Simulation summary

| crystal | symmetry | system | theory | remark | result | measured |
|---|---|---|---|---|---|---|
| costibite cobalt antimony sulfide | - | -3% biaxial (100) strain at constant perpendicular cell length | DFT-PBEsol | - | average nearest-neighbour interatomic distance 2.254 Å; min. Sb–1NN distance 2.397 Å; maximum first-shell bond length around antimony 2.497 Å | - |
| cubic perovskite strontium hafnate | - | - | DFT-PBE | - | volume per atom 14.4 Å^3/atom | - |
| SnReS4 | - | nanosheet | DFT-PBEsol | - | work function Φ 5.53 eV | - |
| scandium aluminate | R3c | +1.6% biaxial (0001) strain at constant perpendicular cell length | DFT (LDA) | - | calculated band gap 4.59 eV | - |
| C$_{8}$Ta$_{7}$Ti | Pmmm | biaxially strained by +0.8% in the (001) plane | DFT-PBE | - | volume per atom 11.2 Å^3/atom | - |
| ordered Si$_{0.5}$Sn$_{0.5}$ | F$\bar{4}$3m | - | GFN1-xTB (tight binding) | - | Voigt–Reuss–Hill shear modulus 24.07 GPa; isotropic Young's modulus in the Voigt–Reuss–Hill (VRH) scheme 64.14 GPa; c$_{11}$ 85.49 GPa; c$_{12}$ 52.87 GPa; c$_{44}$ 31.25 GPa; Poisson's ratio (Voigt–Reuss–Hill average) 0.332 | - |
| petedunnite (CaO$_{6}$Si$_{2}$Zn) | - | +2.25% shear deformation between [100] and [010] | DFT-PBEsol | - | m$_{e}$* 0.40 mₑ | - |
| TaNbC | P3m1 | - | DFT-PBEsol | - | ΔE$_{f}$ -0.61 eV/atom | - |
| Ta3TiC4 | Pmmm | -1.5% uniaxial strain along [010] | DFT-PBE | doubtful: the k-mesh, or the interpolation on it, may be too coarse | DOS near E$_{F}$ (about ±0.2 eV) 0.331 states/eV per atom | - |
| C$_{2}$MgN$_{4}$Sn | C2/m | - | PET-OMAD-S (machine-learned potential) | - | bulk elastic modulus 79 GPa | - |
| BiO$_{3}$Ru | R$\bar{3}$ | - | r²SCAN+rVV10 | - | net magnetization 0.20 μB/atom | - |
| Bi$_{2}$Cd$_{3}$Cl$_{8}$S$_{2}$ | C2/m | - | HSE06@PBE | - | calculated direct gap E$_{g}$,dir 3.760 eV | - |
| As$_{2}$Ga$_{3}$Sb | I$\bar{4}$m2 | - | DFT (LDA) | - | volume per atom 24.0 Å^3/atom | - |
| WZ indium arsenide | - | - | SevenNet-0 (machine-learned potential) | without LO-TO splitting | top zone-centre optical mode 189 1/cm | InAs (P63mc): highest zone-centre phonon 217.2 cm⁻¹ (nanostructure, 78 K, Raman scattering) |
| wurtzite zinc telluride | P6$_{3}$mc | biaxially strained by +1.5% in the (0001) plane | PET-MAD-S 1.6 (machine-learned potential) | - | E(ε) − E(0) 3.942 meV per atom; mean in-plane stress σ$_{∥}$ (positive = tensile) 1.442 GPa | - |
| HfN$_{6}$Zr$_{5}$ | P$\bar{6}$m2 | biaxially strained by +3.6% in the (10$\bar{1}$0) plane | DFT-r2SCAN | - | DOS near E$_{F}$ (about ±0.4 eV) 0.309 states/eV per atom; E(ε) − E(0) 50.66 meV per atom; mean in-plane stress σ$_{∥}$ (positive = tensile) 17.77 GPa | - |